Computed values

Within GW (G0W0 from PBE), CuPt-ordered Ga$_{2}$PAs (space group R3m) (biaxial ε$_{∥}$ = -1%, (0001) plane) is found to have a theoretical lowest direct bandgap of 1.961 eV. When GaP0.5As0.5 (alloy, F-43m) is measured, the smallest direct gap is 2.04 eV (polycrystal, 1e+17 carriers per cm³, 300 K, electroreflectance). wurtzite InP (space group P6$_{3}$mc) was studied in HSE06, where its theoretical lowest direct bandgap equals 1.296 eV. In the lab, InP (P63mc) shows a band gap of 1.42 eV (nanostructure, 300 K, photoluminescence). cubic ZrBaO$_{3}$ (space group Pm$\bar{3}$m) (uniaxially strained by -1.2% along [111]) was studied in GW (G0W0 from PBEsol), where its theoretical lowest direct bandgap equals 4.879 eV. In experiments on unstrained ZrBaO3 (cubic perovskite, Pm-3m), the smallest direct gap is 4.89 eV (UV-visible transmittance). Within HSEsol, trigonal Ba$_{3}$SiS (space group P3m1) (at a pressure of 2 GPa) is found to have a theoretical lowest direct bandgap of 0.830 eV. Within HSE06@PBE, monoclinic As$_{2}$S$_{3}$ (space group C2/m) is found to have a theoretical lowest direct bandgap of 1.603 eV. Measurements on As2S3 (phase not stated) find a smallest direct gap of 2.8 eV (single crystal, absorption). WSSe (space group P-3m1) was studied in HSE06, where its theoretical lowest direct bandgap equals 2.244 eV. In the lab, WSSe (alloy, P63/mmc) shows an optical gap of 1.77 eV (1 layer, micro-photoluminescence peak). monoclinic GeSi$_{2}$N$_{4}$ (space group Pm) (at a pressure of 4.5 GPa) was studied in GFN1-xTB (tight binding), where its theoretical lowest direct bandgap equals 4.175 eV. monoclinic AlGa$_{2}$N$_{3}$ (space group Cm) (uniaxially strained by +3% along [100]) was studied in PBEsol, where its theoretical lowest direct bandgap equals 2.308 eV. In experiments on AlGa2N3 (alloy, P63mc), the band gap is 4.09 eV (film, photoluminescence peak). beta-HGaO$_{2}$ (space group Pmn2$_{1}$) was studied in GW (G0W0 from PBEsol), where its theoretical lowest direct bandgap equals 5.499 eV. Measurements on HGaO2 (α, Pnma) find an optical gap of 5.27 eV (direct allowed transition, sol-gel dip-coated film on quartz, UV-VIS absorption). Within PBE+D4, trigonal S (space group P3$_{1}$21) is found to have a theoretical lowest direct bandgap of 1.937 eV. Within GW (G0W0 from PBE), h-BN (space group P6$_{3}$/mmc) (uniaxially strained by +1% along [11$\bar{2}$0]) is found to have a theoretical lowest direct bandgap of 5.099 eV. Experiment gives BN (hexagonal layered, P63/mmc) a smallest direct gap of 6.36 eV (film, 300 K, photocurrent excitation spectroscopy). hexagonal Y$_{2}$O$_{3}$ (space group P6/mmm) was studied in HSE06, where its theoretical lowest direct bandgap equals 3.725 eV. In the lab, Y2O3 (Ia-3) shows a band gap of 5.6 eV (approximate value). Within GW (G0W0 from PBE), Al2O3 (space group R3m) (+1.5% biaxial strain in the (0001) plane, other dimensions held) is found to have a theoretical lowest direct bandgap of 6.300 eV. In the lab, unstrained Al2O3 (α, R-3c) shows a band gap of 8.8 eV (300 K). Within HSE06@PBE, Mg2ZnO3 (space group P-6m2) (-0.5% biaxial strain in the (0001) plane) is found to have a theoretical lowest direct bandgap of 4.272 eV. orthorhombic TiZrBa$_{2}$O$_{6}$ (space group Pmm2) (at a pressure of 6 GPa) was studied in B3LYP, where its theoretical lowest direct bandgap equals 4.431 eV. Within HSE06@PBE, orthorhombic Rb$_{2}$KCs$_{3}$Cl$_{3}$Br$_{3}$ (space group Cmm2) ((010) plane strained biaxially by +3.6%, remaining dimensions unchanged) is found to have a theoretical lowest direct bandgap of 5.131 eV. CdGeSb2Se5 (space group P3m1) (biaxially strained by -1% in the (0001) plane) was studied in HSE06@PBE (remark: doubtful: the step to a band edge, which was taken from another method's bands, may not hold here), where its theoretical lowest direct bandgap equals 0.550 eV. Within HSE06@PBE, monoclinic Al$_{2}$GaBN$_{4}$ (space group Cm) is found to have a theoretical lowest direct bandgap of 4.196 eV. Within r2SCAN, a sheet of CdTeMoO6 is found to have a theoretical lowest direct bandgap of 3.685 eV. Within PBEsol, PbGe5C6 (space group P3m1) is found to have a theoretical lowest direct bandgap of 1.117 eV. Within PBE0@PBE, orthorhombic HgZnMgTe$_{3}$ (space group Imm2) (biaxial ε$_{∥}$ = +1%, (001) plane) is found to have a theoretical lowest direct bandgap of 2.091 eV. Within PBE, monoclinic Pb$_{2}$SO$_{5}$ (space group C2/m) is found to have a theoretical lowest direct bandgap of 3.250 eV. Within GW (G0W0 from PBE), rhombohedral CaCN$_{2}$ (space group R$\bar{3}$m) (applied [0001]–[1$\bar{1}$00] shear of +4.5%) is found to have a theoretical lowest direct bandgap of 6.123 eV. BaSrHf2O6 (space group P4/mmm) (+1% uniaxial strain along [110]) was studied in PBEsol, where its theoretical lowest direct bandgap equals 3.739 eV.